{"formula": "orthorhombic CdHg2Se2Te", "sg": "No. 36", "xc": "SOGGA11-X", "computed min. direct gap [eV]": 2.070}
{"formula": "RbZnSb", "sg": "P63/mmc", "case": "on the lattice of KZnSb", "xc": "M06-SX", "computed min. direct gap [eV]": 1.357}
{"formula": "rhombohedral Ba3Lu4O9", "sg": "No. 155", "case": "+5.4% shear strain between [11-20] and [1-100]", "xc": "HSE06 hybrid DFT", "computed min. direct gap [eV]": 4.690, "experiment": "unstrained Ba3Lu4O9 (R3): band gap = 5.64 eV (powder, diffuse reflectance)"}
{"formula": "orthorhombic B4P3Sb", "sg": "No. 38", "case": "+0.75% uniaxial strain along [100]", "xc": "DFT-LDA", "computed min. direct gap [eV]": 0.680}
{"formula": "orthorhombic AlBN2", "sg": "No. 26", "case": "+1% biaxial strain in the (001) plane, other dimensions held", "xc": "mTASK", "computed min. direct gap [eV]": 6.000}
{"formula": "monoclinic Ca2Si3O8", "sg": "No. 12", "xc": "r2SCAN meta-GGA", "computed min. direct gap [eV]": 5.500}
{"formula": "monoclinic Cu2SiS3", "case": "+3.6% uniaxial strain along [001], other dimensions held", "xc": "PBE0", "computed min. direct gap [eV]": 2.888, "energy relative to the unstrained structure [meV atom⁻¹]": 9.596, "σ_uniaxial (tensile > 0) [GPa]": 4.668, "experiment": "unstrained Cu2SiS3 (Cc): band gap = 2.56 eV (powder)"}
{"formula": "tetragonal ordered InP0.25Sb0.75", "sg": "No. 115", "xc": "HSE12s", "computed min. direct gap [eV]": 0.346}
{"formula": "monoclinic Na2Ga2OSe3", "sg": "No. 5", "case": "+1% uniaxial strain along [010]", "xc": "HISS+SOC", "computed min. direct gap [eV]": 3.434}
{"formula": "CaAlGa3O7", "sg": "P1", "case": "-1% uniaxial strain along [010]", "xc": "HSE06 hybrid DFT", "computed min. direct gap [eV]": 4.766, "energy relative to the unstrained structure [meV atom⁻¹]": 0.336, "σ_uniaxial (tensile > 0) [GPa]": -0.863}
{"formula": "orthorhombic Sc2Y3AlN6", "sg": "No. 65", "xc": "HSE06 hybrid DFT", "computed min. direct gap [eV]": 1.462}
{"formula": "tetragonal ZnHfN2", "sg": "No. 141", "xc": "r2SCAN meta-GGA", "computed min. direct gap [eV]": 1.801}